DFT results

When triclinic Te2O3F2 (space group P-1) is calculated with G0W0@r2SCAN (with r2SCAN's spin-orbit coupling added), the minimum vertical band gap from one-shot GW with spin-orbit coupling is 5.52 eV and the computed E_g,dir − E_g (G0W0+SOC) is 0.19 eV.
When AgFeSe2 (space group Pna21) is calculated with r2SCAN+rVV10, the effective mass of electrons is 4.04 m_e.
When monoclinic GeNbS4 (space group Pm) is calculated with DFT (r2SCAN), the D_calc is 3.47 g cm⁻³, the decomposition energy ΔE_d (compound minus competing phases) is 50 meV/atom, the cohesion energy is 4.45 eV atom⁻¹ and the electronic density of states at the Fermi level N(E_F) is 0.35 per eV per atom.
We ran DD-r2SCANH on tetragonal LiScO2 (space group I4_1/amd) and found that its smallest vertical gap relative to the band gap E_g, both from DD-r2SCANH is 0.02 eV.
We ran hybrid DFT (HSE06) on monoclinic Ba3AgAuO5 (space group C2/c) and found that its computed band gap E_g is 2.31 eV.
We ran hybrid DFT (HSE06) on trigonal MgZn2O3 (space group P-3m1) and found that its computed minimum direct energy gap is 3.74 eV, its D_calc is 5.86 g cm⁻³ and its decomposition energy ΔE_d (compound minus competing phases) is 87 meV/atom. Experiment gives MgZn2O3 (alloy, P63mc) a band gap of 3.99 eV (film, optical transmission).
When trigonal Mn2NH (space group P-3m1) is calculated with DFT (r2SCAN), the maximum magnetic moment on an individual atom is 3.05 Bohr magnetons, the magnetic polarization J is 0.00 T, the magnitude of the spin polarization at the Fermi level is 0.0 % and the energy of the lowest non-ferromagnetic order relative to the ferromagnetic state is -205 meV per magnetic atom.
When cubic Zr3O4F4 (space group P-43m) is calculated with DFT (r2SCAN), the volume per atom is 11.6 Å^3/atom.
When orthorhombic TaIBr3 (space group Immm) is calculated with the Bethe-Salpeter equation (on r2SCAN's bands), the total oscillator strength of the lowest bright exciton is 0.14 per nm³, the singlet–triplet energy gap ΔE_ST is 392.0 meV, the BSE-calculated electron–hole binding energy of the lowest-lying spin-singlet exciton is 0.922 eV and the energy separation from S_1 to the first bright excitonic state is 798 meV.
When rhombohedral CdZn(CO3)2 (space group R-3) is calculated with DFT (r2SCAN), the E_f is -1.54 eV atom⁻¹.
When cubic NiAsP (space group P2_13) is calculated with DFT (r2SCAN), the ⟨ε_2^inter⟩ (λ = 800–2500 nm) is 19.2, the mean absorption cross section per unit volume of a small sphere in water at wavelengths from 700 to 1350 nm is 1.9 μm² per μm³ and the mean absorption cross section per unit volume of a small sphere in water at wavelengths from 400 to 700 nm is 6.8 μm² per μm³.
We ran DFT (r2SCAN) on V3P (space group I-4) and found that its total magnetic moment per atom is 0.00 μB per atom.
When tetragonal Ba2ZrTiS6 (space group I4) is calculated with r2SCAN+rVV10, the E_f is -2.05 eV atom⁻¹.
We ran an optimally tuned hybrid with spin-orbit coupling on rhombohedral CaGa2N2 (space group R-3m) and found that its computed band gap E_g is 2.27 eV.
When rhombohedral WAsSe (space group R-3m) is calculated with DFT (r2SCAN), the total magnetic moment per atom is 0.00 μB per atom.
We ran r2SCAN+rVV10 on orthorhombic K2SnSe3 (space group Cmce) and found that its D_calc is 4.10 g cm⁻³ and its cohesion energy is 3.29 eV atom⁻¹. As measured, K2SnSe3 (triclinic, P-1) has a density of 3.53 g/cm³ (single crystal, calculated from X-ray cell).
We ran r2SCAN+rVV10 on monoclinic K2PuCl6 (space group C2/m) and found that its E_f is -2.25 eV atom⁻¹.
When tetragonal ThPd2B2C (space group I4/mmm) is calculated with DFT-PBEsol, the ω_ln is 20.5 meV, the λ_L (clean limit) is 51 nm, the ξ_clean is 33 nm, the Fermi-surface variation of the superconducting energy gap Δ is 72 % and the product λ⟨ω²⟩ of EPC constant and mean square phonon frequency is 987 meV².
When monoclinic CdCl (space group C2/m) is calculated with r2SCAN, of the electrons alone, the double refraction is 0.340 and the optical index n is 2.181.
When rhombohedral CsSnF3 (space group R3m) is calculated with hybrid DFT (HSE06), the computed band gap E_g is 4.13 eV.
When rhombohedral CsBrCl2 (space group R-3m) is calculated with G0W0 with spin-orbit coupling, the computed band gap E_g is 5.13 eV.
When cubic YAu2Cd (space group Fm-3m) is calculated with DFT (r2SCAN), the total magnetic moment per atom is 0.00 μB per atom.
We ran isotropic Eliashberg theory in PBEsol on tetragonal BaInSn3 (space group I4mm) and found that its isotropic Eliashberg T_c is 1.5 K.
When tetragonal BaCu2As2 (space group I4/mmm) is calculated with DFT (r2SCAN), the D_calc is 6.61 g cm⁻³, the decomposition energy ΔE_d (compound minus competing phases) is 8 meV/atom, the cohesion energy is 3.73 eV atom⁻¹ and the electronic density of states at the Fermi level N(E_F) is 0.48 per eV per atom.